MnZn3 (P63/mmc), +1% uniaxial strain along [1-100] / PBEsol / V/N 13.3 Å3/atom; vs experiment: unstrained MnZn3 (Pm-3m): volume 14.38 Å³/atom (diffraction)
stannite Cu2ZnSnS4 / r²SCAN / V/N 19.8 Å3/atom; vs experiment: Cu2ZnSnS4 (I-4): volume 20.02 Å³/atom (293 K, diffraction)
Pb2SnSSe2 (Immm), uniaxial [100] strain of +1.5% / r2SCAN+rVV10 / V/N 27.4 Å3/atom
Zr2GeSiO8 (R3m), at 3 GPa / PET-OMat-S (machine-learned potential) / V/N 24.2 Å3/atom
Ca2ZrHfO6 (I4/m) / r²SCAN / V/N 13.1 Å3/atom
NbW2MoSe8 (Imm2), at 3 gigapascals / LDA / V/N 18.9 Å3/atom
anatase-type ZrO2 (I41/amd) / PBEsol / V/N 14.3 Å3/atom; vs experiment: ZrO2 (P21/c): volume 11.70 Å³/atom (diffraction)
NiSi (Pmmn), uniaxial [100] strain of -0.75% / LDA / V/N 10.9 Å3/atom; vs experiment: unstrained NiSi (Pnma): volume 12.15 Å³/atom (diffraction)
SnZnS2 (Pm) / LDA / V/N 23.2 Å3/atom
HfSiO4 (C2/m) / PBEsol / V/N 11.9 Å3/atom; vs experiment: HfSiO4 (I41/amd): volume 10.73 Å³/atom (diffraction)
SnSiGe2 (P3m1), at 3 GPa / GFN1-xTB (tight binding) / V/N 24.3 Å3/atom
ordered Hf0.5Zr0.5Cl4 (P2) / PBE+D3(BJ) / V/N 27.7 Å3/atom